We ran PET-OMAD-S (machine-learned potential) on ordered KI₀.₅Cl₀.₅ [P4/mmm] and found that its Voigt–Reuss–Hill shear modulus is 7.36 GPa, its VRH Young's modulus is 18.96 GPa, its mixing enthalpy with respect to Fm3̄m KCl and Fm3̄m KI is 46.82 meV atom⁻¹, its Poisson's ratio from the Hill-averaged bulk and shear moduli is 0.288, its longitudinal wave speed cL in a polycrystal is 3.044 km s⁻¹ and its vt (polycrystal) is 1.661 km s⁻¹.

We ran MACE-MPA-0 (machine-learned potential) on ordered Ga₂Si₀.₅Ge₀.₅Se [I4̄] and found that its Voigt–Reuss–Hill shear modulus is 20.03 GPa, its VRH Young's modulus is 52.95 GPa, its maximum phonon frequency at Γ (simulation cell) is 313.7 cm^-1, its mixing enthalpy with respect to I4̄2d Ga₂GeSe and I4̄2d Ga₂SiSe is -1.593 meV atom⁻¹, its Poisson's ratio from the Hill-averaged bulk and shear moduli is 0.322 and its longitudinal wave speed cL in a polycrystal is 4.058 km s⁻¹.

We ran PET-MAD-S 1.6 (machine-learned potential) on LaRu₂GeSi [I4mm] and found that its Voigt–Reuss–Hill shear modulus is 43.64 GPa, its VRH Young's modulus is 113.3 GPa, its c11 is 178.0 GPa, its c12 is 93.63 GPa, its c13 is 71.20 GPa and its c33 is 90.09 GPa.

When MoCu₃RuNi₃ [Pmm2] is calculated with PET-OMat-S (machine-learned potential), the Voigt–Reuss–Hill shear modulus is 60.88 GPa, the VRH Young's modulus is 164.7 GPa, the maximum phonon frequency at Γ (simulation cell) is 285.7 cm^-1, the mixing enthalpy with respect to Pmm2 MoRu₄Ni₃ and Pmm2 MoCu₄Ni₃ is 71.27 meV atom⁻¹, the Poisson's ratio from the Hill-averaged bulk and shear moduli is 0.352 and the longitudinal wave speed cL in a polycrystal is 5.292 km s⁻¹.

We ran SevenNet-l3i5 (machine-learned potential) on CrNi₅ [P4/mmm] and found that its Voigt–Reuss–Hill shear modulus is 79.38 GPa, its VRH Young's modulus is 212.6 GPa, its c11 is 361.1 GPa, its c12 is 114.2 GPa, its c13 is 184.8 GPa and its c33 is 289.5 GPa.

When CaRh₂GaGe [P4/nmm] is calculated with PET-OMAD-S (machine-learned potential), the Voigt–Reuss–Hill shear modulus is 32.92 GPa, the VRH Young's modulus is 90.50 GPa, the c11 is 158.3 GPa, the c12 is 84.22 GPa, the c13 is 110.2 GPa and the c33 is 163.9 GPa.

When V₂SnO₆ [Cm] is calculated with MACE-MPA-0 (machine-learned potential), the Voigt–Reuss–Hill shear modulus is 51.44 GPa, the VRH Young's modulus is 136.0 GPa, the maximum phonon frequency at Γ (simulation cell) is 710.2 cm^-1, the Poisson's ratio from the Hill-averaged bulk and shear moduli is 0.322, the longitudinal wave speed cL in a polycrystal is 6.288 km s⁻¹ and the vt (polycrystal) is 3.221 km s⁻¹.

When Ti₃MoCo₂ [Cmmm] is calculated with EAM (force field), the Voigt–Reuss–Hill shear modulus is 44.02 GPa, the VRH Young's modulus is 119.0 GPa, the maximum phonon frequency at Γ (simulation cell) is 289.2 cm^-1, the Poisson's ratio from the Hill-averaged bulk and shear moduli is 0.351, the longitudinal wave speed cL in a polycrystal is 5.429 km s⁻¹ and the vt (polycrystal) is 2.602 km s⁻¹.

We ran EAM (force field) on L12 Pt₃Al and found that its Voigt–Reuss–Hill shear modulus is 60.83 GPa, its VRH Young's modulus is 168.6 GPa, its c11 is 304.4 GPa, its c12 is 215.6 GPa, its c44 is 75.14 GPa and its Poisson's ratio from the Hill-averaged bulk and shear moduli is 0.385.

When ordered OsSi₀.₇₅Ge₀.₂₅ [R3] is calculated with SevenNet-0 (machine-learned potential), the Voigt–Reuss–Hill shear modulus is 33.79 GPa, the VRH Young's modulus is 95.74 GPa, the maximum phonon frequency at Γ (simulation cell) is 396.4 cm^-1, the mixing enthalpy with respect to P213 OsGe and P213 OsSi is -10.31 meV atom⁻¹, the Poisson's ratio from the Hill-averaged bulk and shear moduli is 0.417 and the longitudinal wave speed cL in a polycrystal is 4.174 km s⁻¹.

When Cs2KRbIn4O4 [P1] is calculated with MACE-MPA-0 (machine-learned potential), the Voigt–Reuss–Hill shear modulus is 8.70 GPa, the VRH Young's modulus is 22.24 GPa, the maximum phonon frequency at Γ (simulation cell) is 315.1 cm^-1, the mixing enthalpy with respect to Cm CsRbIn₂O₂ and Cm CsKIn₂O₂ is 0.459 meV atom⁻¹, the Poisson's ratio from the Hill-averaged bulk and shear moduli is 0.279 and the longitudinal wave speed cL in a polycrystal is 2.522 km s⁻¹.

When ScAlO3 [P21/m] is calculated with MACE-MPA-0 (machine-learned potential), the Voigt–Reuss–Hill shear modulus is 72.16 GPa, the VRH Young's modulus is 184.9 GPa, the Poisson's ratio from the Hill-averaged bulk and shear moduli is 0.281, the longitudinal wave speed cL in a polycrystal is 8.519 km s⁻¹, the vt (polycrystal) is 4.699 km s⁻¹ and the elastic-constant Debye temperature TD is 677.4 K. When ScAlO3 (Pnma) is measured, the longitudinal speed of sound is 9.25 km/s (polycrystal, bulk density 4.15 g/cm3) and the transverse speed of sound is 4.86 km/s (polycrystal, bulk density 4.15 g/cm3). When ScAlO3 (perovskite, Pnma) is measured, the shear modulus is 140 GPa (isotropic aggregate value).

We ran PET-OMat-S (machine-learned potential) on Ta₂Mo₂CN₃ [P3m1] and found that its Voigt–Reuss–Hill shear modulus is 184.9 GPa, its VRH Young's modulus is 465.5 GPa, its c11 is 492.6 GPa, its c12 is 194.6 GPa, its c13 is 219.9 GPa and its c33 is 675.9 GPa.

We ran MACE-MPA-0 (machine-learned potential) on Cu₇GaSi₂ [I4/mmm] and found that its Voigt–Reuss–Hill shear modulus is 35.61 GPa, its VRH Young's modulus is 96.58 GPa, its c11 is 184.2 GPa, its c12 is 45.77 GPa, its c13 is 102.9 GPa and its c33 is 138.1 GPa.

When CuTiGe [P63mc] is calculated with PET-OMAD-S (machine-learned potential), the Voigt–Reuss–Hill shear modulus is 75.47 GPa, the VRH Young's modulus is 190.8 GPa, the c11 is 253.4 GPa, the c12 is 110.4 GPa, the c13 is 79.13 GPa and the c33 is 190.4 GPa.

When ScPd6Pb2 [P-62m] is calculated with PET-OMAD-S (machine-learned potential), the Voigt–Reuss–Hill shear modulus is 32.26 GPa, the VRH Young's modulus is 89.19 GPa, the c11 is 191.0 GPa, the c12 is 116.6 GPa, the c13 is 95.47 GPa and the c33 is 153.8 GPa.

When TiNb₅Mo₆ [Immm] is calculated with PET-MAD-S 1.6 (machine-learned potential), the Voigt–Reuss–Hill shear modulus is 54.70 GPa, the VRH Young's modulus is 146.2 GPa, the Poisson's ratio from the Hill-averaged bulk and shear moduli is 0.337, the longitudinal wave speed cL in a polycrystal is 4.972 km s⁻¹, the vt (polycrystal) is 2.467 km s⁻¹ and the elastic-constant Debye temperature TD is 322.1 K.

We ran r²SCAN on chalcopyrite CuInSe2 [I-42d] and found that its Voigt–Reuss–Hill shear modulus is 23.40 GPa, its VRH Young's modulus is 62.29 GPa, its c11 is 79.67 GPa, its c12 is 52.02 GPa, its c13 is 52.31 GPa and its c33 is 80.59 GPa. In experiments on it, the shear modulus is 21.81 GPa (polycrystal, 295 K, from pulse-echo speeds of sound) and the Young's modulus is 68.8 GPa (chalcopyrite, ultrasound).

We ran PET-OMat-S (machine-learned potential) on InSnBi [F4̄3m] and found that its Voigt–Reuss–Hill shear modulus is 9.54 GPa, its VRH Young's modulus is 26.55 GPa, its c11 is 55.28 GPa, its c12 is 33.57 GPa, its c44 is 8.75 GPa and its Poisson's ratio from the Hill-averaged bulk and shear moduli is 0.392.

We ran MACE-MPA-0 (machine-learned potential) on Ti₂Zn₅Si [Pbam] and found that its Voigt–Reuss–Hill shear modulus is 65.57 GPa, its VRH Young's modulus is 166.9 GPa, its Poisson's ratio from the Hill-averaged bulk and shear moduli is 0.273, its longitudinal wave speed cL in a polycrystal is 5.718 km s⁻¹, its vt (polycrystal) is 3.196 km s⁻¹ and its elastic-constant Debye temperature TD is 433.6 K.

When RuPt₂Ni₂Al₅ [P4mm] is calculated with PET-OMat-S (machine-learned potential), the Voigt–Reuss–Hill shear modulus is 63.64 GPa, the VRH Young's modulus is 170.2 GPa, the c11 is 211.7 GPa, the c12 is 145.6 GPa, the c13 is 155.0 GPa and the c33 is 236.2 GPa.

We ran MACE-MPA-0+D3(BJ) (machine-learned potential) on AgSeSTaO7 [Ama2] and found that its Voigt–Reuss–Hill shear modulus is 25.85 GPa, its VRH Young's modulus is 62.17 GPa, its maximum phonon frequency at Γ (simulation cell) is 917.8 cm^-1, its mixing enthalpy with respect to Cmcm AgSe₂TaO₇ and Cmcm AgS₂TaO₇ is 2.712 meV atom⁻¹ and its Poisson's ratio from the Hill-averaged bulk and shear moduli is 0.203.

When ordered Hf₀.₅Zr₀.₅Ga [I4₁md] is calculated with MACE-MPA-0 (machine-learned potential), the Voigt–Reuss–Hill shear modulus is 62.87 GPa, the VRH Young's modulus is 157.7 GPa, the c11 is 163.6 GPa, the c12 is 90.83 GPa, the c13 is 58.64 GPa and the c33 is 221.6 GPa.

We ran PET-MAD-S 1.6 (machine-learned potential) on ordered Rb₀.₅Na₀.₅PbSb₀.₂₅As₀.₇₅ [Cm] and found that its Voigt–Reuss–Hill shear modulus is 12.81 GPa, its VRH Young's modulus is 32.34 GPa, its maximum phonon frequency at Γ (simulation cell) is 175.2 cm^-1, its mixing enthalpy with respect to P3m1 RbNaPb₂As₂ and P3m1 RbNaPb₂Sb₂ is 5.842 meV atom⁻¹, its Poisson's ratio from the Hill-averaged bulk and shear moduli is 0.263 and its longitudinal wave speed cL in a polycrystal is 2.610 km s⁻¹.

We ran PET-MAD-S 1.6 (machine-learned potential) on La₃RhZn₃SnGe [P6̄] and found that its Voigt–Reuss–Hill shear modulus is 32.66 GPa, its VRH Young's modulus is 82.30 GPa, its maximum phonon frequency at Γ (simulation cell) is 165.9 cm^-1, its mixing enthalpy with respect to P6̄2m La₃RhZn₃Sn₂ and P6̄2m La₃RhZn₃Ge₂ is 9.336 meV atom⁻¹, its Poisson's ratio from the Hill-averaged bulk and shear moduli is 0.260 and its longitudinal wave speed cL in a polycrystal is 3.714 km s⁻¹.

When Pt4NiCu5 [C2/m] is calculated with SevenNet-l3i5 (machine-learned potential), the Voigt–Reuss–Hill shear modulus is 54.27 GPa, the VRH Young's modulus is 147.4 GPa, the Poisson's ratio from the Hill-averaged bulk and shear moduli is 0.358, the longitudinal wave speed cL in a polycrystal is 4.124 km s⁻¹, the vt (polycrystal) is 1.938 km s⁻¹ and the elastic-constant Debye temperature TD is 274.1 K.

When Mg₄In₄Ga [Cm] is calculated with MACE-MPA-0 (machine-learned potential), the Voigt–Reuss–Hill shear modulus is 8.71 GPa, the VRH Young's modulus is 24.33 GPa, the maximum phonon frequency at Γ (simulation cell) is 189.4 cm^-1, the Poisson's ratio from the Hill-averaged bulk and shear moduli is 0.397, the longitudinal wave speed cL in a polycrystal is 3.209 km s⁻¹ and the vt (polycrystal) is 1.328 km s⁻¹.

When InPS₂Se₂ [C2] is calculated with PET-MAD-S 1.6 (machine-learned potential), the Voigt–Reuss–Hill shear modulus is 11.46 GPa, the VRH Young's modulus is 28.97 GPa, the Poisson's ratio from the Hill-averaged bulk and shear moduli is 0.264, the longitudinal wave speed cL in a polycrystal is 3.078 km s⁻¹, the vt (polycrystal) is 1.743 km s⁻¹ and the elastic-constant Debye temperature TD is 192.4 K.

We ran PET-OMAD-S (machine-learned potential) on Cs₃Rb₂AuBiSb [R3m] and found that its Voigt–Reuss–Hill shear modulus is 6.81 GPa, its VRH Young's modulus is 17.58 GPa, its maximum phonon frequency at Γ (simulation cell) is 159.5 cm^-1, its mixing enthalpy with respect to R3̄m Cs₃Rb₂AuBi₂ and R3̄m Cs₃Rb₂AuSb₂ is -0.132 meV atom⁻¹, its Poisson's ratio from the Hill-averaged bulk and shear moduli is 0.291 and its longitudinal wave speed cL in a polycrystal is 2.070 km s⁻¹.

We ran GGA-PBEsol on Pb₂CdSnSe₄ [R3m] and found that its Voigt–Reuss–Hill shear modulus is 23.88 GPa, its VRH Young's modulus is 63.03 GPa, its c11 is 88.49 GPa, its c12 is 42.35 GPa, its c13 is 45.73 GPa and its c33 is 79.62 GPa.

When Zr₅Ag [P4/mmm] is calculated with MEAM (force field), the Voigt–Reuss–Hill shear modulus is 38.50 GPa, the VRH Young's modulus is 102.1 GPa, the c11 is 146.8 GPa, the c12 is 61.56 GPa, the c13 is 86.22 GPa and the c33 is 122.0 GPa.

When LuZrCoNiAl [Pmm2] is calculated with MACE-MPA-0 (machine-learned potential), the Voigt–Reuss–Hill shear modulus is 36.63 GPa, the VRH Young's modulus is 99.14 GPa, the maximum phonon frequency at Γ (simulation cell) is 330.5 cm^-1, the Poisson's ratio from the Hill-averaged bulk and shear moduli is 0.353, the longitudinal wave speed cL in a polycrystal is 4.464 km s⁻¹ and the vt (polycrystal) is 2.125 km s⁻¹.